Computed values

[LDA] HfGeO₄ (hafnium germanate) in Cmmm: hole mass (harmonic mean over directions) = 1.633 m_e
[PBEsol] TaMo₂C₂ in R3̄m: formation energy = -0.34 eV per atom
[PBEsol] Mn₄WIn₃ in P4/mmm, keeping the Ti₄WIn₃ lattice: density of states within about 0.2 eV of the Fermi level = 0.886 states/eV per atom, spin polarisation near the Fermi level = -48.08 %, largest spin moment on one atom = 3.396 μB
[r²SCAN] Co₇Pt in Fm3̄m, +1% equibiaxial strain in (001): magnetic moment = 1.71 μB per atom
[r2SCAN+rVV10] PbMn₂F₆ in P3̄1m: calculated band gap = 2.66 eV
[rev-vdW-DF2] CuN3 in I41/amd, at 4 GPa: calculated band gap = 0.78 eV; vs expt.: CuN3 (I41/a) at ambient pressure: band gap = 4.17 eV
[r²SCAN] Sc₄RuNi in I422, pressurized to 4 GPa: bulk modulus = 109 GPa
[PBEsol] C₁₄H₁₈Br₂At₂N₂ in P1̄ (remark: doubtful: the cell isn't fully relaxed): electron effective mass = 3.51 electron masses
[rVV10] CH₈N₄O₄Te in P1̄, +1% equibiaxial strain in (100): hole mass (harmonic mean over directions) = 2.856 m_e, energy relative to the unstrained cell = 0.084 meV/atom, mean in-plane stress, positive in tension = 0.100 GPa
[MACE-MPA-0 (machine-learned potential)] Ba₃La₆CoNi₂ in P3̄1m: bulk modulus = 18 GPa
[EAM (force field)] B2 nickel monoaluminide: longitudinal speed of sound in a polycrystal = 4.971 km/s, transverse speed of sound in a polycrystal = 2.133 km/s, elastic Debye temperature = 302.7 K
[HSE06] BaGe₇P₁₀ in P1: calculated smallest direct gap = 1.582 eV
[PBEsol] W₃C (tritungsten carbide) in Pnma, keeping the Cr₃C lattice: calculated band gap = 0.00 eV
[HSE06] NbPd₂Al in P4/mmm: volume = 15.0 Å³ per atom
[rVV10] C₃S₈ in P1̄, pressurized to 3 GPa: volume = 18.1 Å³ per atom; vs expt.: C3S8 (P-1) at ambient pressure: volume = 20.98 Å³/atom (diffraction)
[HSE06] NiPdSn₂S₆ in Cm: calculated band gap = 2.03 eV